Computed values

* orthorhombic ZnAlON (space group No. 29): r²SCAN theoretical smallest valence-to-conduction band separation at the same k-point 2.74 eV
* Pd8Ge2As (space group C2/m), (100) surface: RPA, on RPBE's structures hydrogen adsorption energy in the random phase approximation -0.46 eV, CO adsorption energy E_ads calculated within the random-phase approximation (RPA) -1.04 eV, RPA adsorption energy of H relative to that of CO 0.58 eV
* tetragonal ZnP2: evGW0 theoretical VBM–CBM gap 2.35 eV; vs experiment: band gap 2.18 eV (single crystal, 293 K)
* trigonal LaHfSbO6(11-22) surface (space group No. 149): r²SCAN γ_surf 1.13 J/m^2
* orthorhombic Nd2Rh4In3(041) surface (space group No. 64): r²SCAN vacuum work function 3.69 eV
* hexagonal Sc3Mg3Pt2(20-21) surface (space group No. 189): r²SCAN γ_surf 1.17 J/m^2
* trigonal Mn2Ru7 (space group No. 164): r²SCAN cell volume per atom 13.6 Å3/atom
* NdCu6In6 (space group Immm): r²SCAN (remark: 4f moments left out) net spin moment 0.00 Bohr magnetons per atom
* tetragonal Mg4Te3Se (space group No. 115): r²SCAN+rVV10 net spin moment 0.00 Bohr magnetons per atom
* cubic LiMgPdGa(110) surface (space group No. 216), slab: large: learned potential, on a structure that it relaxed and DFT didn't OH adsorption energy E_ads by machine-learned force field (MLFF-optimised geometry, not re-optimised with DFT) -1.91 eV, OOH adsorption energy E_ads by machine-learned force field (MLFF-optimised geometry, not re-optimised with DFT) 1.689 eV, MLIP adsorption energy difference (OH minus OOH) on an MLIP-relaxed structure without DFT relaxation -3.60 eV
* cubic MgSi64 (space group No. 215), no spin: r²SCAN formation enthalpy 0.04 eV atom⁻¹
* Cs2Mg3SnP4 (space group Ibam): r²SCAN ρ 3.40 g/cm3, decomposition energy (negative if stable) -25 meV/atom, E_coh 3.04 eV atom⁻¹
* Zr2Mn3Ni (space group R-3m), (0001) surface: r²SCAN γ_surf 2.35 J/m^2
* cinnabar (HgS), Li substitutional on Hg (LiHg): r²SCAN+rVV10, against HSE06's band edges position of the defect's donor level below E_CBM 1.62 eV, EA − EV 0.59 eV, min(ET − EV, EC − ET) for the deepest defect level 0.59 eV, peak emission energy Eem of the defect 1.47 eV, classical barrier for nonradiative carrier capture 1.31 eV
* L12 La3In: r²SCAN rigidity modulus 22 GPa, Young's modulus (Y) 56 GPa
* rhombohedral YMoF6 (space group No. 148): r²SCAN+U elongation of the Wulff shape 1, flatness of the equilibrium crystal habit 1.15, average surface energy γ_avg of the Wulff particle 0.74 J/m^2, E_form (5 nm NP) -3.482 eV atom⁻¹
* monoclinic La2GaN3 (space group No. 15): G0W0 from r²SCAN theoretical Eg^G₀W₀ 2.67 eV
* cubic TiS2 (space group No. 227): HSE theoretical smallest valence-to-conduction band separation at the same k-point 0.25 eV
* Li4BaMg2 (space group I4/mmm): r²SCAN+rVV10 rigidity modulus 8 GPa, Young's modulus (Y) 21 GPa
* triclinic Y16Mo15O46(SO2) (space group No. 1): r²SCAN+U maximum local magnetic moment 1.70 μ_B, volume magnetization μ0M 0.02 T, energy by which FM order is favored over the best competing order -51 meV per magnetic atom
* orthorhombic TaNbO5 (space group No. 62): HSE theoretical smallest valence-to-conduction band separation at the same k-point 3.94 eV
* orthorhombic CeMgSn (space group No. 62): GGA-PBEsol formation enthalpy -0.42 eV atom⁻¹
* trigonal MgSb4Se7 (space group No. 164), neutral Sb-site vacancy (VSb), Sb-rich: r²SCAN+rVV10 energy of formation 1.05 eV
* monoclinic C4P2F12(11-2) surface (space group No. 14): r²SCAN+rVV10 γ_surf 0.10 J/m^2
* orthorhombic SrIn2O4 (space group No. 62): a fit to the RPA's screening (on r²SCAN's bands) screening wave vector 1.42 Å⁻¹
* orthorhombic Ti2BeB3 (space group No. 25): r²SCAN ρ 4.19 g/cm3, decomposition energy (negative if stable) 46 meV/atom, E_coh 6.13 eV atom⁻¹, Fermi-level density of states 0.25 per eV per atom
* orthorhombic CsPrZnTe3 (space group No. 63): r²SCAN ρ 5.13 g/cm3, decomposition energy (negative if stable) -5 meV/atom; vs experiment: density 5.379 g/cm³ (orthorhombic, 153 K, calculated from X-ray cell)
* monoclinic NiTeO4(11-1) surface (space group No. 14): r²SCAN (remark: with the H2O split) adsorption energy E_ads of H2O on a surface metal or metalloid cation -2.22 eV
* RbOCN (space group Ima2), gap: HSE06: the Bethe-Salpeter equation (on r²SCAN's bands, from HSE06's gap) first bright exciton energy (based on the HSE06 gap) 4.60 eV
* orthorhombic Y2TlPb3(010) surface (space group No. 65): r²SCAN γ_surf 0.66 J/m^2
* Ta5W2 (space group R-3m), (10-17) surface: r²SCAN vacuum work function 4.83 eV
* rhombohedral Y5TeSe4 (space group No. 166): r²SCAN+rVV10 B0 82 GPa